- LaAuO (P4/nmm, No. 129): DFT-PBEsol (remark: doubtful: the gap is so narrow that the bands may be inverted) hole effective mass m$_h$* harmonically averaged over directions 0.526 m0
- Ti$_2$Ir$_2$SiGe (Pmn2$_1$, No. 31): DFT-r2SCAN density ρ 10.82 g/cm³, average nearest-neighbor distance ⟨d$_{NN}$⟩ 2.501 Å, unit cell dimension a 3.895 Å, b 6.285 Å, length of lattice vector c 7.280 Å, mean separation ⟨d⟩ between silicon and its 9 closest neighbors 2.572 Å
- SnSi3 (P3m1), Ge substituting for Sn (site 2 of 2), 1 in 8: DFT-PBEsol substitution energy E$_{sub}$ -0.4 eV
- CoAl$_3$ (P4$_2$/mnm, No. 136): DFT (LDA) electronic density of states near the Fermi level (within about 0.4 eV) 0.312 states/eV per atom
- PuRu$_2$ (Fd$\bar{3}$m, No. 227), neutral vacant Pu site, 24-atom simulation cell: DFT-PBEsol average outward breathing displacement of the defect's nearest neighbours -0.069 Å, maximum host-atom displacement 0.122 Å
- MgCuP (F$\bar{4}$3m, No. 216): DFT (LDA) (remark: doubtful) relative permittivity ε$_r$ (electronic contribution, averaged over directions) 13.30, mean long-wavelength refractive index 3.647
- MoCuAl$_2$ (P4/mmm, No. 123): DFT-r2SCAN unit cell dimension a 3.996 Å, length of lattice vector c 3.497 Å
- Sc3RhAl3Si2 (P-62m): AM05 electronic density of states near the Fermi level (within about 0.4 eV) 0.365 states/eV per atom
- Hf$_2$TaSnS$_8$ (P3m1, No. 156), neutral vacant S site (site 7 of 8), 48-atom supercell, referenced to the pure elements: rVV10 E$_{form}$ 4.2 eV
- tavorite LiNiSO$_4$F, neutral vacant O site (site 1 of 4), 32-atom simulation cell: DFT-r2SCAN net spin magnetisation per cell 0.000 μ_B, largest on-site spin moment 1.726 μ_B
- Mo$_2$Cr$_3$Fe (R$\bar{3}$m, No. 166): MGGAC electronic density of states near the Fermi level (within about 0.4 eV) 1.229 states/eV per atom
- Te$_2$As$_2$Se (R$\bar{3}$m, No. 166), two-dimensional crystal, number of layers: 1: PBEsol+D3(BJ) (remark: doubtful: it includes the strain energy of another functional's geometry) formation energy per atom 0.1 eV/atom
- 3R-WS$_2$ (R3m, No. 160), two-dimensional crystal, 2-layer: DFT (LDA) (remark: doubtful) ionization potential (IP) 5.6 eV [expt.: WS2 (R3m): ionisation energy = 5.74 eV (film, 1 layer)]
- WReS4 (P-1), sheet, 1 layer: HSE06+D3(BJ) computed VBM–CBM gap 0.5 eV
- La$_3$InO (R$\bar{3}$m, No. 166): r2SCAN+SOC electronic density of states near the Fermi level (within about 0.4 eV) 0.678 states/eV per atom
- (11$\bar{2}$0)-oriented Sr$_3$Ni$_3$Ga$_4$ surface (R3m, No. 160), 5.1 Å slab: DFT-r2SCAN work function 3.0 eV
- Ta$_3$Nb$_3$W$_2$C$_4$ (P3m1, No. 156), P atom occupying a C lattice site (next to 3 Nb and 3 W), 1/16 substitution: PET-OMat-S (machine-learned potential) substitution energy E$_{sub}$ 1.6 eV
- Ba$_4$Sr$_2$AlGaO$_2$ (I4/mmm, No. 139): DFT-r2SCAN formation energy per atom -1.3 eV/atom
- CsCuS (Cmcm), neutral S-on-Cu antisite, 36-atom cell: DFT-r2SCAN computed gap between the highest occupied and lowest unoccupied levels 0.000 eV
- (11$\bar{2}$0)-oriented CdSnAsSb surface (R3m, No. 160), 6.7 Å slab: DFT-HSE06 (remark: doubtful: it includes the strain energy of another functional's geometry) E$_{surf}$ 0.5 J/m²
- L12 PtNi3 (Pm-3m), W substituting for Pt, 1 in 8: DFT-r2SCAN electronic density of states near the Fermi level (within about 0.4 eV) 1.148 states/eV per atom, spin polarisation in the vicinity of the Fermi level -58.04 %, net spin magnetisation per cell 17.64 μ_B, largest on-site spin moment 0.819 μ_B
- Ba$_2$Sc$_2$O$_5$ (P4/mmm, No. 123), Sr atom occupying a Sc lattice site, 1/8 substitution: optB88-vdW net spin magnetisation per cell 0.994 μ_B, largest on-site spin moment 0.171 μ_B
- (100)-oriented GaAl$_2$N$_3$ surface (C2/m, No. 12), 12.3 Å slab: DFT-r2SCAN CBM depth below vacuum 2.4 eV
- Tl2ReBr6 (C2/m): DFT-r2SCAN (remark: not the ground state) largest on-site spin moment 2.139 μ_B
- Ca$_4$Cu (P$\bar{1}$, No. 2), Ag atom occupying a Cu lattice site, 1/6 substitution: rMS-RPBEl electronic density of states near the Fermi level (within about 0.4 eV) 0.916 states/eV per atom
- (100)-oriented LaAuN surface (P4/nmm, No. 129), 5.5 Å slab: TM electronic density of states near the Fermi level (within about 0.2 eV) 0.324 states/eV per atom
- InSb$_5$Se$_4$Te$_5$ (Cm, No. 8), two-dimensional crystal, number of layers: 1: DFT (LDA) (remark: doubtful) ionization potential (IP) 5.0 eV
- BeZn$_4$Se$_3$Te$_2$ (Imm2, No. 44): DFT-HSE06 computed VBM–CBM gap 2.1 eV
- Ca2PdAu (P21/m), (010) surface, 4.5 Å film: DFT-HSE06 (remark: doubtful: it includes the strain energy of another functional's geometry) E$_{surf}$ 0.8 J/m²
- (100)-oriented Tl$_5$BiSe$_4$ surface (C2/m, No. 12), 8.4 Å slab: DFT-HSE06 computed lowest direct bandgap 1.098 eV
- (100)-oriented CrP$_2$ surface (C2/m, No. 12), 7.1 Å slab: PBEsol+DMFT maximum PM-phase persistent d-shell moment 0.404 μ_B, instantaneous d-shell moment (maximum over sites) 1.954 μ_B, ratio of the quasiparticle effective mass to the band mass 1.351
- (101)-oriented La$_2$Sc$_4$Ge$_3$O$_2$ surface (I4/mmm, No. 139), 12.6 Å slab: DFT-r2SCAN E$_{surf}$ 1.2 J/m²